We ran PET-OMat-S (machine-learned potential) on Ga4AlP5 (space group I-4) and found that its isotropic shear modulus μ (Hill approximation) is 49.40 GPa, its Hill-averaged Young's modulus is 121.9 GPa, its single-crystal elastic constant C11 is 132.8 GPa, its single-crystal elastic constant C12 is 43.07 GPa, its single-crystal elastic constant C13 is 53.13 GPa and its single-crystal elastic constant C33 is 122.8 GPa. When Ga2BiAlO6 (space group Cm) is calculated with r2SCAN meta-GGA, the ΔEf is -2.03 eV/atom. We ran DFT-LDA on GeSn5N8 (space group I-4) and found that its electron effective mass m* is 0.09 m_e. We ran LAK on Hf2ZrTiSi4 (space group Pmm2) and found that its average DOS within approximately ±0.2 eV of the Fermi level is 0.395 states/eV per atom. When YAl2GaO6 (space group R3) is calculated with GW (G₀W₀@PBE), the calculated min. direct gap is 6.289 eV. We ran GGA-PBEsol on anatase-type ZrO2 (space group I41/amd) (-1% uniaxial strain along [001]) and found that its lowest ω_opt(Γ) (< 0 if imaginary) is 130.6 cm⁻¹, its average ε∞ is 4.482, its directionally averaged long-wavelength refractive index is 2.117 and its extraordinary minus ordinary refractive index is -0.047. Experiment gives unstrained ZrO2 (phase not stated) an electronic permittivity of 4.8 (refractive index squared), a refractive index of 2.2 (mean index) and a size of the birefringence of 0.07. We ran DFT-LDA on ScN (space group P63/mmc) (ε_biax = +1.5% in the (0001) plane, all other strains zero) (remark: doubtful: the gap is so narrow that the bands may be inverted) and found that its mh* (harmonic average over directions) is 0.339 m_e. We ran DFT-LDA on InSb (space group R-3m) (at 2 GPa) and found that its calculated E_gap is 0.00 eV. As measured, InSb (sphalerite, F-43m) at ambient pressure has a band gap of 0.18 eV (at Γ). When Cu2ZnO4 (space group I41/amd) (-1% biaxial strain in the (110) plane) is calculated with CHGNet 0.3.0 (machine-learned potential), the volume per atom is 11.4 Å3/atom. When SnW2MoS8 (space group P3m1) is calculated with PBE+D3(BJ), the average DOS within approximately ±0.4 eV of the Fermi level is 0.078 states/eV per atom. When Nb4VC2N3 (space group Cm) (ε_biax = -3% in the (001) plane, all other strains zero) is calculated with GGA-PBEsol, the average DOS within approximately ±0.2 eV of the Fermi level is 0.443 states/eV per atom, the total energy per atom referenced to zero strain is 48.33 meV per atom and the average in-plane stress (tensile positive) is -26.86 GPa. We ran revPBE+D3 on GaAlN2 (space group Cm) and found that its mh* (harmonic average over directions) is 0.647 m_e. When TaNbWC3 (space group P3m1) (uniaxially strained by -0.75% along [0001]) is calculated with r2SCAN meta-GGA, the calculated E_gap is 0.00 eV. When Zn5Se2Te3 (space group I-4m2) (uniaxially strained by -3% along [001]) is calculated with GGA-PBE, the volume per atom is 26.8 Å3/atom. We ran PBE+D3(BJ) on InGaS2 (space group P-6m2) and found that its calculated E_gap is 1.05 eV. We ran HSE06@PBE on Zn4SSeTe2 (space group Cm) and found that its calculated min. direct gap is 1.260 eV. When PdNiGeSi (space group Pmc21) (+1% (001) biaxial strain) is calculated with DFT-LDA, the average DOS within approximately ±0.2 eV of the Fermi level is 0.303 states/eV per atom. We ran PET-MAD-S 1.6+D3(BJ) (machine-learned potential) on In3GaTeSe3 (space group P3m1) (uniaxially strained by +1% along [0001]) and found that its volume per atom is 29.9 Å3/atom. We ran PET-MAD-S 1.6 (machine-learned potential) on Sr2SnTiO6 (space group I4/m) and found that its volume per atom is 12.6 Å3/atom. When SnSi7 (space group P3m1) (-2% (0001) biaxial strain) is calculated with GGA-PBEsol, the average DOS within approximately ±0.2 eV of the Fermi level is 0.122 states/eV per atom, the total energy per atom referenced to zero strain is 10.32 meV per atom and the average in-plane stress (tensile positive) is -3.966 GPa. We ran WC on ScNbO4 (space group P-4m2) and found that its calculated min. direct gap is 2.097 eV. When ScNbO4 (P2/c) is measured, the optical gap is 4.8 eV (from a fit with excitons, not a Tauc plot, at room temperature, by diffuse reflectance, on a powder). We ran PBE+SOC on Ag3Cu3Pb2 (space group Pmm2) and found that its average DOS within approximately ±0.2 eV of the Fermi level is 0.270 states/eV per atom. We ran PW91 on LaCuOS (space group P4/nmm) (+1.5% (110) biaxial strain) and found that its calculated E_gap is 1.77 eV. In experiments on unstrained LaCuOS (P4/nmm), the band gap is 3.1 eV (298 K). When Fe4CoMnNi2 (space group P4/mmm) is calculated with GGA-PBE, the density ρ is 8.142 g/cm³, the nearest-neighbor distance averaged over all atoms is 2.467 Å, the length of lattice vector a is 4.084 Å, the lattice parameter c is 5.560 Å and the average Mn-site bond length (10 nearest neighbors) is 2.527 Å.